{"compound": "TaWS4", "space_group": "#164", "method": "rev-vdW-DF2", "formation energy [eV per atom]": -1.07}
{"compound": "GeSn2N4(010)", "space_group": "#11", "system": "5.0 Å slab", "method": "PBEsol", "E_vac − E_F [eV]": 5.70}
{"compound": "Ga3PAs2", "space_group": "#44", "method": "HSE06@PBE", "computed band gap [eV]": 1.72}
{"compound": "RbYOS", "space_group": "#25", "method": "PBEsol", "lattice parameter along the a axis [Å]": 3.726, "cell length b [Å]": 4.335, "cell length c [Å]": 6.846}
{"compound": "ZrMoN2", "space_group": "P-6m2", "system": "(11-20) surface, 7.5 Å film", "method": "PBEsol", "E_vac − E_F [eV]": 3.77}
{"compound": "Nb2C", "space_group": "#164", "method": "PET-OMAD-S (machine-learned potential)", "volume per atom [A^3/atom]": 13.8}
{"compound": "ordered Hf0.5Zr0.5O2", "space_group": "#50", "system": "Y substitutional on Zr, substitution level 1/4", "method": "PBEsol", "substitution energy [eV]": 2.16}
{"compound": "NaSbTe2(11-20)", "space_group": "#166", "system": "10.9 Å slab", "method": "PBE0@PBE", "computed band gap [eV]": 1.56, "observed": "bulk NaSbTe2 (alloy, Fm-3m): band gap 0.47 eV"}
{"compound": "HfSiO4", "space_group": "#186", "method": "MACE-MPA-0+D3(BJ) (machine-learned potential)", "formation energy [eV per atom]": -3.15, "observed": "HfSiO4 (I41/amd): formation enthalpy -2050 kJ/mol (powder, 298 K, drop solution calorimetry)"}
{"compound": "HfZrSe2Te2", "space_group": "#10", "system": "two-dimensional (2D) nanosheet, thickness 1 layer", "method": "LDA (VWN)", "density of states within about 0.2 eV of the Fermi energy [states/eV per atom]": 0.201}
{"compound": "Ba2SrTi3O9", "space_group": "P4mm", "system": "neutral Ba vacancy (site 2 of 2), 30-atom cell, from the pure elements", "method": "LDA", "remark": "doubtful: it includes the strain energy of another functional's geometry", "E_form [eV]": 9.49}
{"compound": "NbC(110)", "space_group": "#216", "system": "5.1 Å slab", "method": "PBE", "density of states within about 0.2 eV of the Fermi energy [states/eV per atom]": 0.549}